Calculated properties

PBE run on L12 PtNi3 (Pm-3m, cubic), fixed PtCu3 cell finished: lowest optical-branch frequency at the BZ center (negative for an imaginary mode) = 132.5 cm^-1
PBE run on trigonal HfZrNbN3 (P-3m1, trigonal), uniaxial strain ∥ [11-20]: +2%, transverse dimensions constant finished: D(E) averaged from about 0.4 eV below to about 0.4 eV above E_F = 0.407 states/eV per atom, strain-induced change in total energy = 5.671 meV/atom, uniaxial stress σ (positive in tension) = 8.038 GPa
rev-vdW-DF2 run on orthorhombic NbWMo2S8 (Pmm2, orthorhombic), uniaxial strain ∥ [100]: +0.8% finished: unit-cell parameter a = 3.237 Å, b = 12.16 Å, length of lattice vector c = 5.554 Å, D_calc = 5.508 g/cm³, mean nearest-neighbor separation = 2.420 Å, smallest first-neighbour distance of niobium = 2.447 Å
HSE06@PBE run on sibirskite (CaHBO3), +2% biaxial strain parallel to (001), zero out-of-plane strain finished: theoretical direct band gap = 6.489 eV
PBE run on hexagonal titanium orthosilicate (TiSiO4) (P63mc, hexagonal), ε_biax = +0.5% in the (0001) plane finished: theoretical band gap = 3.88 eV
LDA run on trigonal NbMoSSe3 (P3m1, trigonal) (remark: doubtful: it includes the strain energy of another functional's geometry) finished: ΔE_f = -0.85 eV/atom
PBE+D3 run on LiSbSe2 (Cm) (remark: doubtful: the gap is so narrow that the bands may be crossed or inverted) finished: theoretical band gap = 0.04 eV
LDA run on zinc-blende InP (F-43m), +2.4% biaxial strain in the (110) plane finished: V/N = 25.5 Å³ per atom [measured: unstrained InP (F-43m): volume = 25.41 Å³/atom (diffraction)]
HSE06 run on iridium triantimonide skutterudite, fixed CoSb3 cell finished: theoretical direct band gap = 1.041 eV
Tersoff (force field) run on orthorhombic silicon carbide (SiC) (Imm2, orthorhombic), ε_biax = -3% in the (001) plane (remark: doubtful: it relaxed to a cell whose proportions differ from the given one's by over 8%) finished: strain-induced change in total energy = 105.5 meV/atom, average in-plane normal stress (+ tensile, − compressive) = -46.41 GPa
PBE run on NbP (I41md) finished: V/N = 16.0 Å³ per atom
GFN1-xTB (tight binding) run on h-boron nitride (P63/mmc, hexagonal) (remark: doubtful) finished: directionally averaged hole effective mass (harmonic mean) = 1.251 m0
HSE06@PBE run on orthorhombic ordered AgCl0.5Br0.5 (Imma, orthorhombic), ε_biax = +3.6% in the (001) plane finished: theoretical band gap = 1.89 eV
r2SCAN run on Si3Ge5 (Pm) finished: theoretical band gap = 0.58 eV
WC run on trigonal CaCd2As2 (P-3m1, trigonal), ε_biax = +3% in the (0001) plane finished: V/N = 24.5 Å³ per atom [measured: unstrained CaCd2As2 (P-3m1): volume = 23.99 Å³/atom (diffraction)]
r2SCAN run on trigonal ordered CdSe0.75Te0.25 (P3m1, trigonal), uniaxial strain ∥ [0001]: -1.5% (remark: without LO-TO splitting) finished: maximum zone-center phonon frequency (no LO-TO splitting) = 195 cm^-1